At the HSE06@PBE level, Ba2ZrSnO6 (P4/mmm) shows a calculated band gap of 4.0 eV. As measured, BaZr0.5Sn0.5O3 (alloy, Pm-3m) has a band gap of 4.2 eV (UV-vis diffuse reflectance at room temperature).
According to DFT-PBEsol, tetragonal strontium titanium trioxide (-1.5% strain applied along the [001] axis) (remark: doubtful) has a hole mass (harmonic mean over directions) of 1.347 m_e.
At the DFT (LDA) level, ordered In0.25Ga0.25Al0.5P (P1) shows a volume of 21 Å³ per atom.
According to r2SCAN+rVV10, plumbous oxide (Fm-3m) (remark: doubtful: it includes the strain energy of another functional's geometry) has an energy of formation of -1.2 eV per atom. When PbO (litharge, P4/nmm) is measured, the formation enthalpy is -51.5 kcal/mol (298 K).
At the DFT-PBE level, an isolated sheet of MgSnO2 (remark: doubtful) shows an ionization potential of 3.7 eV.
At the DFT-r2SCAN level, Pb3SnCGe3 (Cm) shows a volume of 27 Å³ per atom.
At the PBE+D3(BJ) level, AgIn (C2/m) shows a density of states within about 0.2 eV of the Fermi level of 0.320 states/eV per atom and a mean Fermi velocity of 12.04 10⁵ m/s.
At the WC level, an isolated sheet of CdSiSeTe2 (+0.5% in-plane uniaxial strain perpendicular to the shortest lattice vector) (remark: doubtful) shows a density of states within about 0.2 eV of the Fermi level of 0.370 states/eV per atom.
At the DFT-PBE level, Fe12LaB6 (R-3m) shows a net moment of 1.0 μB per atom.
According to DFT (LDA), Co3Ru (C2/m) (lattice fixed to that of FeCo3) has a density of states within about 0.2 eV of the Fermi level of 1.533 states/eV per atom, a mean Fermi velocity of 2.709 10⁵ m/s, a spin polarisation near the Fermi level of -5.77 % and a largest spin moment on one atom of 0.756 μB.
According to DFT-PBEsol, PbSnSeTe (Pm) has a density of 7.282 g/cm³, a mean distance to the nearest neighbour of 2.951 Å, a lattice constant a of 4.382 Å, a lattice constant b of 4.383 Å, a lattice constant c of 6.321 Å and a β of the conventional cell of 90.02 °.
At the SevenNet-l3i5 (machine-learned potential) level, ordered Mg0.5Hg0.5S (R3m) shows a lowest optical phonon at the zone centre (negative if imaginary) of 49.24 cm⁻¹.
At the DFT-PBE level, Co2IrW2B5 (Imm2) shows a volume of 10 Å³ per atom.
According to MACE-MPA-0 (machine-learned potential), Fe2Co3Ni3 (P4mm) (+3% biaxial strain in the (110) plane) has a volume of 12 Å³ per atom.
At the DFT-PBEsol level, MoNbRu2 (P4/mmm) shows a bulk modulus of 277 GPa.
At the DFT-PBEsol level, Co2Fe5 (Fmmm) (ε_biax = +1.6% in the (001) plane) (remark: doubtful) shows a density of states within about 0.2 eV of the Fermi level of 0.806 states/eV per atom and an energy relative to the unstrained cell of 5.683 meV/atom.
According to DFT-PBEsol, AlGaC (F-43m) has an energy of formation of 1.0 eV per atom.
At the DFT-PBEsol level, cubic rubidium trifluoromanganate (+2% biaxial strain parallel to (001), zero out-of-plane strain) shows a mean distance to the nearest neighbour of 2.300 Å, a shortest distance from Rb to its first shell of neighbours of 3.004 Å and a longest distance from Rb to its first shell of neighbours of 3.033 Å.
According to r2SCAN+rVV10, 3R-TaSe2 (R3m) has a density of states within about 0.2 eV of the Fermi level of 0.747 states/eV per atom and a mean Fermi velocity of 2.784 10⁵ m/s.
At the DFT-r2SCAN level, Hf3O (R-3c) shows a density of states at the Fermi level of 0.234 states/eV per atom.
According to PBEsol+D3(BJ), AlBN2 (P3m1) (at 8 GPa) has a mean electron mass of 0.47 electron masses.
According to DFT-PBE, wurtzite SiGe (P63mc) has a longitudinal speed of sound in a polycrystal of 6.254 km/s, a transverse speed of sound in a polycrystal of 3.812 km/s and an elastic Debye temperature of 446.9 K.
At the r2SCAN+D3(BJ) level, ScInN2 (Pmn21) (+2.4% uniaxial strain along [001]) shows a calculated band gap of 1.8 eV.
At the DFT-PBE level, ordered Hf0.5Zr0.5SiO4 (I-4m2) (ε_biax = -1.5% in the (001) plane) shows a calculated band gap of 5.1 eV.
According to PBE0@PBE, α-trisilicon tetranitride (+1.6% strain applied along the [0001] axis) has a calculated band gap of 7.0 eV. In the lab, unstrained Si3N4 (P31c) shows an optical gap of 5.6 eV (powder, diffuse reflectance edge).
According to GW (G₀W₀@PBE), Hf3SnO8 (Pm-3m) has a calculated band gap of 1.6 eV.
At the DFT-PBE level, Al3Zr2C4 (P63/mmc) (+2% strain applied along the [11-20] axis) shows a lattice constant c of 22.20 Å, a density of 4.701 g/cm³, a mean distance to the nearest neighbour of 2.116 Å, a shortest distance from Al to its first shell of neighbours of 1.950 Å, a longest distance from Al to its first shell of neighbours of 2.077 Å and a mean transverse strain of -0.429 %. Experiment gives Al3Zr2C4 (P63/mmc) c = 22.2 Å (film, X-ray diffraction). Experiment gives unstrained Al3Zr2C4 (P63mc) a density of 4.73 g/cm³ (ceramic).
At the DFT-PBEsol level, sulvanite VCu3S4 shows a lowest optical phonon at the zone centre (negative if imaginary) of 91.85 cm⁻¹, a mean electronic relative permittivity of 7.484, a long-wavelength refractive index (mean over directions) of 2.736 and a birefringence (extraordinary less ordinary index) of 0.000.
According to DFT-r2SCAN, Zr3Al3C5 (P63/mmc) has a density of states within about 0.4 eV of the Fermi level of 0.085 states/eV per atom.
At the DFT-PBE level, Sn2Ag3Ni3 (P-4m2) shows a density of 9.583 g/cm³, a mean distance to the nearest neighbour of 2.709 Å, a lattice constant a of 4.316 Å, a lattice constant c of 6.857 Å and a mean distance from the Ag site to its 12 nearest neighbours of 2.871 Å.
At the PET-OMat-S (machine-learned potential) level, SnCuAg2 (Pmm2) (-1% strain applied along the [001] axis) shows an energy relative to the unstrained cell of 0.128 meV/atom and a uniaxial stress, positive in tension of -0.287 GPa.
According to DFT-PBEsol, MgCd2MnS4 (Pm) (+5.4% shear strain between [100] and [001]) has a largest spin moment on one atom of 4.236 μB, an energy relative to the unstrained cell of 3.085 meV/atom and a shear stress of 0.785 GPa.